| formula | space group | system | method | remark | maximum zone-center phonon frequency (no LO-TO splitting) [cm-1] | experiment |
|---|---|---|---|---|---|---|
| ScNbO4 | P-4m2 | - | PET-OMat-S (machine-learned potential) | without LO-TO splitting | 629 | - |
| β-InSe | - | (0001) biaxial strain, ε∥ = +2%, ε⊥ = 0 | SevenNet-l3i5+D3(BJ) (machine-learned potential) | without LO-TO splitting | 208 | unstrained InSe (P63/mmc): highest zone-centre phonon = 227 cm⁻¹ (micro-Raman at room temperature) |
| NbSi8Ta6Zr3 | P1, #1 | - | MACE-MPA-0 (machine-learned potential) | without LO-TO splitting | 457 | - |
| Ge2SrTe3 | P-3m1, #164 | - | HSE12 | without LO-TO splitting | 166 | - |